r²SCAN+D3(BJ) run on Ga2B4N3As3 (Amm2) finished: lattice constant a = 6.843 Å, lattice constant b = 3.179 Å, lattice constant c = 16.57 Å, density = 4.140 g/cm³, mean distance to the nearest neighbour = 1.707 Å
SevenNet-0 (machine-learned potential) run on tetragonal magnesium metatitanate (I4/m) finished: bulk modulus = 46 GPa [measured: MgTiO3 (R-3): bulk modulus = 161 GPa (single crystal, high-pressure single-crystal X-ray diffraction)]
HSE run on rocksalt tin monotelluride, +1% uniaxial strain along [111] finished: onset of strong absorption (10 per μm) = 0.856 eV, reflectance at 589 nm = 76.39 %, refractive index at 589 nm = 3.915, extinction coefficient at 589 nm = 6.494, refractive index at 193 nm = 1.476, extinction coefficient at 193 nm = 1.421 [measured: unstrained SnTe (rock salt, Fm-3m): refractive index = 6.5 (300 K)]
GGA-PBEsol run on triclinic CoRh3Sb4P4 (P1) finished: formation energy = -0.6 eV/atom
optB88-vdW run on Ba2CoB2O6 (R-3m), +2.4% biaxial strain in the (0001) plane finished: magnetic moment = 0.3 μB/atom
HSE run on cubic TlVN2 (Fd-3m) finished: theoretical band gap = 1.3 eV
GGA-PBEsol run on Sc2CoNiZn2 (Pmma) finished: formation energy = -0.4 eV/atom
MACE-MPA-0 (machine-learned potential) run on CeMnNiGe2 (I-4m2) (remark: without LO-TO splitting) finished: highest zone-center phonon = 241 cm-1
HSE run on hexagonal PuRhAl (P-62m) (remark: not the ground state; doubtful: it relaxed to a cell whose proportions differ from the given one's by over 8%) finished: theoretical band gap = 0.0 eV
LDA (VWN) run on cubic LuNi2 (Fd-3m), on the lattice of ScNi2 finished: density of states within about 0.2 eV of the Fermi level = 0.552 states/eV per atom, largest spin moment on one atom = 0.000 μB
HSE run on tetragonal MnAu5Ag2 (I4/mmm) finished: density of states within about 0.2 eV of the Fermi level = 0.238 states/eV per atom, spin polarisation near the Fermi level = 2.94 %, largest spin moment on one atom = 4.542 μB
r²SCAN+D3(BJ) run on monoclinic fluorobenzoic acid (P21) finished: theoretical smallest direct gap = 2.508 eV